Calculations on CdInPS in R3m with HSE06 hybrid DFT yield a lattice parameter a of 4.165 Å, a lattice parameter c of 20.47 Å, a density of 4.702 g/cm³, a mean distance to the closest neighbouring atom of 2.537 Å and an average bond length from S to its 4 closest atoms of 2.571 Å.
With r2SCAN meta-GGA, we obtain for YRu2GeAs in I4mm a lattice parameter a of 4.205 Å, a lattice parameter c of 9.907 Å, a density of 8.316 g/cm³, a mean distance to the closest neighbouring atom of 2.579 Å and an average bond length from As to its 5 closest atoms of 2.442 Å.
Calculations on ordered CaSe0.25Te0.75 in Cmmm with r2SCAN meta-GGA yield a lattice parameter a of 8.890 Å, a b lattice parameter of 12.56 Å, a lattice parameter c of 4.440 Å, a density of 4.167 g/cm³ and a mean distance to the closest neighbouring atom of 3.106 Å.
Calculations on Cs3Au2I in P4/mmm with r2SCAN meta-GGA yield a lattice parameter a of 4.408 Å, a lattice parameter c of 13.12 Å, a density of 5.989 g/cm³, a mean distance to the closest neighbouring atom of 3.780 Å and an average bond length from Au to its 14 closest atoms of 4.023 Å.
Calculations on Ag2Ga2SSe3 in C2 (+0.8% equibiaxial strain in (001)) with HSE06 hybrid DFT yield a lattice parameter a of 12.44 Å, a b lattice parameter of 6.052 Å, a lattice parameter c of 5.877 Å, a density of 5.309 g/cm³, a mean distance to the closest neighbouring atom of 2.418 Å and a minimum first-shell distance around Ga of 2.314 Å.
Calculations on As2Se3 in C2/m with r2SCAN+D3(BJ) yield a lattice parameter a of 13.63 Å, a b lattice parameter of 3.731 Å, a lattice parameter c of 9.466 Å, a density of 5.356 g/cm³, a mean distance to the closest neighbouring atom of 2.484 Å and a lattice angle β of the conventional cell of 94.94 degrees. When it is measured, a = 13.37, b = 3.73, c = 9.31 Å (powder, diffraction, on the paper's own axes). When As2Se3 (amorphous, glass) is measured, the density is 4.64 g/cm³.
Calculations on ScInW2O8 in P-3m1 (at 6 GPa) with r2SCAN meta-GGA yield a lattice parameter a of 5.720 Å, a lattice parameter c of 6.785 Å, a density of 5.662 g/cm³, a mean distance to the closest neighbouring atom of 1.865 Å, a minimum first-shell distance around O of 1.742 Å and a longest O bond length in the first coordination shell of 1.778 Å.
Calculations on MgCdZnSe3 in Cm with r2SCAN meta-GGA yield a lattice parameter a of 13.87 Å, a b lattice parameter of 4.167 Å, a lattice parameter c of 5.931 Å, a density of 4.703 g/cm³, a mean distance to the closest neighbouring atom of 2.509 Å and an average bond length from Se to its 4 closest atoms of 2.562 Å.
Calculations on sphalerite-type CdTe with r2SCAN meta-GGA yield a lattice parameter a of 6.558 Å, a density of 5.652 g/cm³, a mean distance to the closest neighbouring atom of 2.840 Å, a minimum first-shell distance around Cd of 2.840 Å and a longest Cd bond length in the first coordination shell of 2.840 Å. In experiments on it, a = 6.481 Å (cubic) and the density is 5.85 g/cm³ (polycrystal, hot-pressed).
Calculations on Au2CaSiSe2Te2 in C2 with r2SCAN meta-GGA (remark: doubtful: the cell's symmetry or starting geometry may have kept it from a lower structure) yield a lattice parameter a of 11.06 Å, a b lattice parameter of 6.807 Å, a lattice parameter c of 7.083 Å, a density of 6.757 g/cm³ and a lattice angle β of the conventional cell of 126.2 degrees.
Calculations on NaAgS in Cmme with DFT (PBEsol) yield a lattice parameter a of 6.536 Å, a b lattice parameter of 7.450 Å, a lattice parameter c of 5.796 Å, a density of 3.835 g/cm³ and a mean distance to the closest neighbouring atom of 2.480 Å.
With r2SCAN meta-GGA, we obtain for half-Heusler TiPtGe in F-43m a lattice parameter a of 5.950 Å, a density of 9.951 g/cm³, a mean distance to the closest neighbouring atom of 2.576 Å and an average bond length from Pt to its 8 closest atoms of 2.576 Å. As measured, it has a = 5.935 Å (powder, diffraction).
With r2SCAN meta-GGA, we obtain for WPt2 in Immm (pressure: 4 GPa) a lattice parameter a of 2.759 Å, a b lattice parameter of 3.943 Å, a lattice parameter c of 8.263 Å, a density of 21.21 g/cm³, a mean distance to the closest neighbouring atom of 2.719 Å and a minimum first-shell distance around Pt of 2.699 Å.
Calculations on La2Fe2Al2C in C2/m (+1.6% equibiaxial strain in (001)) with r2SCAN meta-GGA yield a lattice parameter a of 11.52 Å, a b lattice parameter of 4.239 Å, a lattice parameter c of 7.438 Å, a density of 5.538 g/cm³, a mean distance to the closest neighbouring atom of 2.234 Å and a minimum first-shell distance around Al of 2.394 Å.
Calculations on HfSnS2Te2 in P3m1 (uniaxially strained by +2% along [11-20]) with r2SCAN+D3(BJ) yield a lattice parameter a of 3.837 Å, a lattice parameter c of 12.85 Å, a density of 6.171 g/cm³, a mean distance to the closest neighbouring atom of 2.679 Å, a minimum first-shell distance around S of 2.545 Å and a longest S bond length in the first coordination shell of 2.655 Å.
With r2SCAN meta-GGA, we obtain for scheelite-type HfGeO4 a lattice parameter a of 4.854 Å, a lattice parameter c of 10.52 Å, a density of 8.443 g/cm³, a mean distance to the closest neighbouring atom of 1.831 Å and an average bond length from Hf to its 8 closest atoms of 2.194 Å. Experiment gives it a = 4.85, c = 10.5 Å (scheelite).
Calculations on SiBr2Cl in C2/m with HSE06+D3 yield a lattice parameter a of 6.581 Å, a b lattice parameter of 11.78 Å, a lattice parameter c of 7.530 Å, a density of 2.642 g/cm³, a mean distance to the closest neighbouring atom of 2.114 Å and a lattice angle β of the conventional cell of 105.9 degrees.
With r2SCAN meta-GGA, we obtain for Ag3Au5 in Amm2 a lattice parameter a of 4.830 Å, a b lattice parameter of 5.714 Å, a lattice parameter c of 10.12 Å, a density of 15.55 g/cm³ and a mean distance to the closest neighbouring atom of 2.854 Å.
Calculations on zinc-blende AlN (pressure: 8 GPa) with r2SCAN meta-GGA yield a lattice parameter a of 4.316 Å, a density of 3.386 g/cm³, a mean distance to the closest neighbouring atom of 1.869 Å, a minimum first-shell distance around N of 1.869 Å, a longest N bond length in the first coordination shell of 1.869 Å and a change in cell volume of -3.459 %. In experiments on AlN (phase not stated) at ambient pressure, the density is 3.26 g/cm³ (298 K, hexagonal). In experiments on AlN (zincblende, F-43m) at ambient pressure, a = 4.38 Å.
Calculations on Ag3O2 in R-3m with r2SCAN meta-GGA yield a lattice parameter a of 6.504 Å, a lattice parameter c of 6.768 Å, a density of 7.146 g/cm³, a mean distance to the closest neighbouring atom of 2.025 Å and an average bond length from Ag to its 2 closest atoms of 2.025 Å.
Calculations on NiCuAl in Cmcm (+2.4% biaxial strain in the (010) plane) with r2SCAN meta-GGA yield a lattice parameter a of 3.140 Å, a b lattice parameter of 11.61 Å, a lattice parameter c of 3.953 Å, a density of 6.881 g/cm³, a mean distance to the closest neighbouring atom of 2.472 Å and a minimum first-shell distance around Ni of 2.464 Å.
With r2SCAN meta-GGA, we obtain for Ni4Al in I4/m a lattice parameter a of 5.534 Å, a lattice parameter c of 3.547 Å, a density of 8.004 g/cm³, a mean distance to the closest neighbouring atom of 2.442 Å and an average bond length from Ni to its 12 closest atoms of 2.484 Å.
Calculations on LaTiTaO6 in P-31c with r2SCAN meta-GGA yield a lattice parameter a of 5.216 Å, a lattice parameter c of 10.33 Å, a density of 6.325 g/cm³ and a mean distance to the closest neighbouring atom of 2.019 Å.
With r2SCAN meta-GGA, we obtain for Zn4S3Se in P-4m2 (at 4 GPa) a lattice parameter a of 3.800 Å, a lattice parameter c of 10.73 Å, a density of 4.679 g/cm³, a mean distance to the closest neighbouring atom of 2.315 Å, a minimum first-shell distance around S of 2.304 Å and a longest S bond length in the first coordination shell of 2.306 Å.
Calculations on LiZrCu4 in F-43m with r2SCAN meta-GGA yield a lattice parameter a of 6.916 Å, a density of 7.076 g/cm³, a mean distance to the closest neighbouring atom of 2.574 Å, a minimum first-shell distance around Cu of 2.427 Å and a longest Cu bond length in the first coordination shell of 2.463 Å.
With r2SCAN meta-GGA, we obtain for KZn4P3 in R-3m a lattice parameter a of 4.015 Å, a lattice parameter c of 34.24 Å, a density of 4.101 g/cm³ and a mean distance to the closest neighbouring atom of 2.492 Å. When KZn4P3 (R-3m) is measured, a = 4.045, c = 34.184 Å (200 K, diffraction).
With DFT (PBEsol), we obtain for Al4N2PSb in Pm (uniaxially strained by +0.5% along [001]) a lattice parameter a of 5.801 Å, a b lattice parameter of 3.516 Å, a lattice parameter c of 6.332 Å, a density of 3.712 g/cm³, a mean distance to the closest neighbouring atom of 2.065 Å and a minimum first-shell distance around Sb of 2.582 Å.
With r2SCAN meta-GGA, we obtain for Ni2B in I4/mcm (pressure: 6 GPa) a lattice parameter a of 4.897 Å, a lattice parameter c of 4.178 Å, a density of 8.497 g/cm³, a mean distance to the closest neighbouring atom of 2.096 Å, a minimum first-shell distance around Ni of 2.100 Å and a longest Ni bond length in the first coordination shell of 2.662 Å. In the lab, Ni2B (C16, I4/mcm) at ambient pressure shows a = 4.991, c = 4.247 Å. In the lab, Ni2B (I4/mcm) at ambient pressure shows a density of 7.9 g/cm³ (298 K).
Calculations on W8Hg in I4/mmm with r2SCAN meta-GGA yield a lattice parameter a of 9.629 Å, a lattice parameter c of 3.179 Å, a density of 18.83 g/cm³, a mean distance to the closest neighbouring atom of 2.705 Å, a minimum first-shell distance around W of 2.613 Å and a longest W bond length in the first coordination shell of 3.348 Å.
With HSE06 hybrid DFT, we obtain for Na3Sr3AsSb2 in P-62m a lattice parameter a of 8.140 Å, a lattice parameter c of 4.776 Å, a density of 3.940 g/cm³, a mean distance to the closest neighbouring atom of 3.159 Å and an average bond length from Sr to its 11 closest atoms of 3.593 Å.
With r2SCAN meta-GGA, we obtain for Mg2CdSe2Te in Cmc21 (uniaxially strained by -2% along [100]) a lattice parameter a of 12.87 Å, a b lattice parameter of 7.598 Å, a lattice parameter c of 7.123 Å, a density of 4.257 g/cm³, a mean distance to the closest neighbouring atom of 2.622 Å and a minimum first-shell distance around Mg of 2.572 Å.
Calculations on GeSi5 in I-4m2 with r2SCAN meta-GGA yield a lattice parameter a of 3.874 Å, a lattice parameter c of 16.39 Å, a density of 2.876 g/cm³, a mean distance to the closest neighbouring atom of 2.364 Å, a minimum first-shell distance around Si of 2.358 Å and a longest Si bond length in the first coordination shell of 2.391 Å.